First-principles data

crystal & space group & case & theory & remark & result & experiment \\
\hline
GaLa$_2$O$_6$Sc & Fm$\bar{3}$m, cubic & - & DFT (PBEsol) & - & volume 12.3 A^3/atom & - \\
Cs2BrI & P4/mmm & - & DFT-LDA & - & min. optical phonon freq. at Γ (imag. as negative) 50.27 1/cm & - \\
Cu$_3$HfSe$_4$Tl & P$\bar{4}$3m, cubic & - & MACE-MPA-0 (machine-learned potential) & - & min. optical phonon freq. at Γ (imag. as negative) 37.76 1/cm & - \\
Al$_2$AsSb & P$\bar{4}$m2, tetragonal & - & DFT-LDA & - & elastic stiffness c33 98.11 GPa; elastic stiffness c44 46.48 GPa; Poisson's ratio ν$_H$ in the Hill approximation 0.259; Vickers hardness predicted by an empirical model 5.557 GPa; longitudinal acoustic velocity (polycrystalline average) 5.241 km s⁻¹; transverse sound velocity v$_t$ of the polycrystalline aggregate 2.988 km s⁻¹ & - \\
Ba$_2$F$_2$GaO$_4$Sc & I4/mmm, tetragonal & under biaxial strain of -1% in the (110) plane & DFT-LDA & - & computed minimum direct band gap 3.547 eV & - \\
GeSi$_5$ & P3m1, trigonal & - & DFT (PBEsol) & - & density 2.883 g/cm^3; mean nearest-neighbour (NN) spacing 2.358 Å; unit cell dimension a 3.868 Å; c lattice constant 9.471 Å; Ge-site bond length averaged over the 4 nearest neighbours 2.385 Å & - \\
TiTaSi4 & F222 & +2% biaxial strain in the (010) plane & r2SCAN meta-GGA & - & longest Si bond length in the first coordination shell 3.281 Å; out-of-plane strain normal to (010) -0.547 % & - \\
Be$_4$PbSSe$_4$ & Imm2, orthorhombic & - & DFT (PBEsol) & - & formation energy per atom -0.65 eV/atom & - \\
Al$_2$In$_2$KNa$_3$ & P$\bar{4}$m2, tetragonal & -0.5% axial strain in the [110] direction & DFT (PBEsol) & - & mean strain normal to the load axis 0.138 % & - \\
GeN$_4$Si$_2$ & P2$_1$/m, monoclinic & - & SevenNet-l3i5 (machine-learned potential) & - & formation energy per atom -0.77 eV/atom & - \\
Cd$_7$Pd & Pmm2, orthorhombic & - & DFT (PBE) & - & computed band gap E$_g$ 0.00 eV & - \\
clinoenstatite-type GeMgO$_3$ & - & +3.6% axial strain in the [001] direction & PET-MAD-S 1.6 (machine-learned potential) & - & volume 11.1 A^3/atom & unstrained GeMgO3 (C2/c): volume 10.88 Å³/atom (293 K, diffraction) \\
AgBiLi$_2$ & P4/mmm, tetragonal & P4/mmm ordered phase, 67% dissimilar pairs & DFT-LDA & - & volume 17.9 A^3/atom & AgBiLi2 (F-43m): volume 19.10 Å³/atom (diffraction) \\
HfSi2N4 & Cc & -3.6% uniaxial strain along [100] & DFT (PBE) & - & unit cell dimension a 6.044 Å; lattice parameter b 9.761 Å; c lattice constant 5.732 Å; density 6.443 g/cm^3; mean nearest-neighbour (NN) spacing 1.758 Å; shortest Si nearest-neighbour distance 1.665 Å & - \\
YNiAl4 & Cmcm & - & DFT (PBE) & - & largest local magnetic moment (spin contribution) 0.000 Bohr magnetons & - \\
Cd2Hg3Zn3S8 & P3m1 & - & PET-OMAD-S (machine-learned potential) & - & volume 22.8 A^3/atom & - \\
8H-CSi & - & - & DFT (PBEsol) & - & directionally averaged hole effective mass (harmonic mean) 0.626 m₀ & CSi (4H, P63mc): hole mass 1 m_e (density-of-states) \\
wurtzite AlN & P63mc & - & revPBE & - & directionally averaged hole effective mass (harmonic mean) 0.680 m₀ & - \\
GaS & P$\bar{6}$m2, hexagonal & under biaxial strain of +3% in the (0001) plane & PBE0 & - & computed minimum direct band gap 2.395 eV & unstrained GaS (phase not stated): smallest direct gap 3.05 eV (single crystal, 77 K) \\
Co$_5$GePdSi$_5$ & Pmm2, orthorhombic & - & DFT (PBEsol) & - & formation energy per atom -0.44 eV/atom & - \\
AsCu$_2$PRe$_2$ & P4mm, tetragonal & same cell size and shape as Cu$_2$Mn$_2$PAs & DFT-LDA & - & magnetization M 0.00 μ_B/atom & - \\
Ag$_2$Ni$_3$Sn$_2$ & C2/m, monoclinic & +1.5% [010] uniaxial strain, lateral dimensions fixed & PET-OMat-S (machine-learned potential) & - & energy difference ΔE with respect to the unstrained lattice 1.415 meV atom⁻¹; uniaxial normal stress (compression negative) 1.736 GPa & - \\
MgCdSi & I-4m2 & - & PW91 & - & mean density of states in a window of roughly ±0.2 eV centred on E$_F$ 0.479 states/eV per atom; average electron speed at the Fermi level 6.954 10⁵ m/s & - \\
GeSb2Te4 & I-4m2 & - & MACE-MPA-0 (machine-learned potential) & doubtful: it includes the strain energy of another functional's geometry & total energy with respect to the R$\bar{3}$m structure -22.82 meV atom⁻¹ & - \\
SiTi & Cmmm, orthorhombic & - & DFT-LDA & - & unit cell dimension a 3.578 Å; lattice parameter b 4.098 Å; c lattice constant 3.768 Å; density 4.565 g/cm^3; mean nearest-neighbour (NN) spacing 2.598 Å & SiTi (orthorhombic, Pnma): density 4.32 g/cm³ (theoretical density) \\
MgGeN2 & R-3m & - & AM05 & - & volume 14.0 A^3/atom & - \\
CoSi$_2$ & P6/mmm, hexagonal & - & DFT (PBE) & - & volume 12.5 A^3/atom & CoSi2 (Fm-3m): volume 12.87 Å³/atom (diffraction) \\
L12 AuCu$_3$ & - & - & CHGNet 0.3.0 (machine-learned potential) & - & volume 13.4 A^3/atom & volume 13.08 Å³/atom (diffraction) \\
MoReS$_8$W$_2$ & Pm, monoclinic & - & PBE+D3(BJ) & - & formation energy per atom -0.76 eV/atom & - \\
CrIr$_3$O$_6$ & Cmmm, orthorhombic & - & PBE+U & - & formation energy per atom -1.23 eV/atom & - \\
Ga$_4$SSe$_3$ & P3m1, trigonal & - & PBE+D3(BJ) & - & unit cell dimension a 3.738 Å; c lattice constant 15.73 Å; density 4.780 g/cm^3; mean nearest-neighbour (NN) spacing 2.444 Å; shortest S nearest-neighbour distance 2.394 Å; longest S bond length in the first coordination shell 2.394 Å & - \\
HfSSe & - & ultrathin sheet & DFT (PBE) & - & average electron effective mass 0.38 m₀ & - \\